Calculated properties

GGA-PBEsol gives Be1 Cd3 Se1 Te3 (space group P3m1, trigonal) an effective mass of electrons of 0.09 m0.
GGA-PBEsol predicts that Pd1 Sc1 Sn1 (space group F-43m, cubic) has a min. optical phonon freq. at Γ (imag. as negative) of 153.9 1/cm, an electron-phonon coupling constant λ of 0.438 and an electron MFP at 300 K of 4.398 nm.
When GaSe0.5S0.5 (alloy, layered hexagonal, P63/mmc) is measured, the highest zone-centre phonon is 340 cm⁻¹ (Raman spectroscopy). r2SCAN+D3(BJ) gives ordered GaSe0.5S0.5 (space group P3m1, trigonal) (remark: without LO-TO splitting) a highest phonon wavenumber at q = 0 (without LO–TO splitting) of 344 1/cm.
WC gives In1 Sn1 Ti6 (space group P-6m2, hexagonal) an electronic density of states near the Fermi level (within about 0.2 eV) of 0.935 states/eV per atom.
r²SCAN predicts that ordered Mg0.5Hg0.5O (space group Pmmn, orthorhombic) has a V/N of 12 Å³ per atom.
r²SCAN gives Bi1 In4 Sb3 (space group I4mm, tetragonal) (under 1.5 GPa) a min. optical phonon freq. at Γ (imag. as negative) of 34.52 1/cm.
r2SCAN+D3(BJ) predicts that As1 Au1 Se4 (space group P-1, triclinic) has a computed band gap Eg of 1.0 eV.
Experimentally, unstrained Ni0.5Pt0.5 (alloy, Fm-3m) has an ordered moment of 0.28 μB (for Ni, magnetic diffuse neutron scattering). HSEsol gives Ni1 Pt1 (space group P4/mmm, tetragonal) (cell parameters taken from RuPt) an electronic density of states near the Fermi level (within about 0.2 eV) of 0.400 states/eV per atom, a spin polarization near the Fermi level of -40.89 % and a largest single-site spin moment (m_max) of 1.284 μB.
TPSS predicts that Al2 Ca1 S4 (space group Cccm, orthorhombic) has an effective mass of electrons of 0.72 m0.
In experiments on Al2 Ba1 S4 (cubic, Pa-3), the band gap is 4.1 eV. DD-r2SCANH predicts that Al2 Ba1 S4 (space group I422, tetragonal) has a computed band gap Eg of 5.6 eV.
GGA-PBEsol gives In4PAs3 (space group P-4m2) a min. optical phonon freq. at Γ (imag. as negative) of 46.45 1/cm, an isotropic average of the lattice thermal conductivity tensor at 300 K of 21.91 W m-1 K-1, a phonon thermal conductivity κph in the plane normal to c at 300 K of 22.98 W m-1 K-1, a κph ∥ c at 300 K of 19.79 W m-1 K-1 and an isotropic average of the lattice thermal conductivity tensor at 300 K in the absence of isotopic disorder of 21.95 W m-1 K-1.
DFT-LDA predicts that Ca1 Cu1 Ga2 Si1 (space group Imm2, orthorhombic) has an electronic density of states near the Fermi level (within about 0.2 eV) of 0.202 states/eV per atom.